DFT results

DFT (PBEsol) gives CdCsI2Br [#47] (-1.2% uniaxial strain along [010]) an average high-frequency dielectric constant of 4.586.
Experiment gives unstrained AlSb (F-43m) a refractive index of 3.4 (approximate). Experiment gives unstrained AlSb (cubic, F-43m) an electronic permittivity of 10.2. DFT (PBE) predicts that wurtzite AlSb [#186] (+1.2% biaxial strain in the (0001) plane) (remark: doubtful) has an average high-frequency dielectric constant of 12.02 and a long-wavelength index of refraction (isotropic average) of 3.467.
PBE+D3(BJ) predicts that AlBNP [#187] (-1.6% biaxial strain in the (0001) plane) (remark: doubtful) has an average high-frequency dielectric constant of 11.46.
DFT (PBEsol) predicts that Zn5CaO6 [#146] (remark: doubtful) has an average high-frequency dielectric constant of 4.704 and a long-wavelength index of refraction (isotropic average) of 2.169.
In experiments on ZnTe (F-43m), the electronic permittivity is 7.28. In experiments on ZnTe (cubic (-43m), F-43m), the refractive index is 2.91 (at 700 nm). DFT (PBEsol) gives ZnTe [#186] (remark: doubtful) an average high-frequency dielectric constant of 8.932 and a long-wavelength index of refraction (isotropic average) of 2.989.
As measured, AlAs (F-43m) has an electronic permittivity of 8.16 (zincblende). DFT (PBEsol) predicts that cubic AlAs has an average high-frequency dielectric constant of 9.547.
DFT-LDA gives ordered Sc0.5Al0.5N [#123] (+2% biaxial strain in the (110) plane, other dimensions held) (remark: doubtful) an average high-frequency dielectric constant of 9.723.
PBE+D3 predicts that ordered MgBr1.5I0.5 [#156] has an average high-frequency dielectric constant of 3.735.